Simulation summary

D019 ZrNi3 (P63/mmc) by r2SCAN meta-GGA => volumetric mass density 8.65 g cm⁻³, decomposition energy ΔE_d (compound minus competing phases) -32 meV atom⁻¹, cohesive energy 5.35 eV/atom, density of states at the Fermi level 0.33 per eV per atom; vs expt.: density = 8.3 g/cm³
H6 Lu1 Ni1 Os1 (R3m, #160) by r2SCAN meta-GGA (remark: the magnetic order is undecided) => maximum local moment m_max 0.82 μB, μ_0M 0.00 T, FM stabilisation energy against the most favourable competing order -1 meV per magnetic atom
Ho4 O9 Ra3 (R32, #155) by r2SCAN meta-GGA => atomic volume 17 Å³ per atom
ZnSc2Se4 (Fd-3m) by r2SCAN meta-GGA => atomic volume 24 Å³ per atom
hexagonal gadolinium trihydroxide by r2SCAN meta-GGA => magnetic moment per atom 0.0 μB/atom; vs expt.: saturation moment per atom = 0.9986 μB (powder, in a saturating field, 2 K, SQUID magnetisation)
barium thorium oxide (R-3, #148), temperature: 300 by Boltzmann equation in PET-OMat, on a structure that the potential relaxed and DFT didn't => fractional contribution of the wave-like channel to κ_ph at T = 300 K from the BTE using a machine-learning potential (MLP) 6 %, Γ_4ph/Γ_total of heat-carrying modes (300 K, BTE, ML potential) 6 %, cutoff MFP giving half of the total lattice thermal conductivity at 300 K by the BTE with a machine-learned force field 42.8 nm
C2 O6 Tl1 Y1 (R-3, #148) by r2SCAN meta-GGA => formation energy per atom -2.1 eV/atom
Mg2SiC2 (I-42d) by r2SCAN meta-GGA => volumetric mass density 2.81 g cm⁻³, cohesive energy 4.67 eV/atom
SrHfF6 (Cmme) by r2SCAN meta-GGA => r2SCAN high-frequency relative permittivity 2.35
Ag1 Cl6 Rb2 Sb1 (Fm-3m, #225) by HSE06 hybrid DFT => computed energy band gap 2.1 eV
BaZnPF (P4/nmm) by r2SCAN meta-GGA => computed smallest direct gap 0.73 eV
Ga1 Li2 Pt1 (F-43m, #216) by r2SCAN meta-GGA => volumetric mass density 8.51 g cm⁻³, cohesive energy 3.61 eV/atom, density of states at the Fermi level 0.33 per eV per atom